We ran r²SCAN on Al3P2As (Pmm2) and found that its theoretical band gap E_g is 1.63 eV.

We ran GGA-PBE on double perovskite Ba2MgWO6 (Fm-3m) (-0.8% biaxial strain in the (001) plane) and found that its theoretical band gap E_g is 2.88 eV.

We ran GW (G0W0 from PBE) on ZrHfO₄ (I4̄m2, #119) and found that its theoretical band gap E_g is 5.96 eV.

We ran HSEsol on SnGeTe₄ (P3̄m1, #164) and found that its theoretical band gap E_g is 0.00 eV.

When Bi₂Se (P3̄m1, #164) (+3% (101̄0) biaxial strain) is calculated with PW91, the theoretical band gap E_g is 0.00 eV.

We ran r²SCAN on trigonal Se (P3₂21, #154) and found that its theoretical band gap E_g is 1.10 eV. When Se (P3221) is measured, the band gap is 1.84 eV (gray, helical chains).

We ran PBE+D3(BJ) on Hf3SnS8 (P-3m1) (+3% biaxial strain in the (0001) plane, other dimensions held) and found that its theoretical band gap E_g is 0.96 eV.

We ran GGA-PBEsol on Al₂Ag₂SeS₃ (C2, #5) (+1.5% (001) biaxial strain) and found that its theoretical band gap E_g is 1.56 eV.

When SnSiO₄ (Cmmm, #65) is calculated with HSE06@PBE, the theoretical band gap E_g is 4.32 eV.

We ran HSE06@PBE on beta-Si₃N₄ (P6₃/m, #176) (-0.5% (0001) biaxial strain) and found that its theoretical band gap E_g is 5.70 eV. Experimentally, unstrained Si3N4 (cubic spinel, Fd-3m) has a band gap of 4.8 eV (powder, soft X-ray absorption and emission spectroscopy).

When TiO2 (P42/nmc) (on the lattice of HfO2) is calculated with GGA-PBEsol, the theoretical band gap E_g is 1.74 eV. Experimentally, unstrained TiO2 (phase not stated) has a band gap of 3.2 eV (pure).

We ran DFT-LDA on h-BN and found that its theoretical band gap E_g is 3.40 eV. Experimentally, it has a band gap of 6.4 eV (hexagonal, approximate).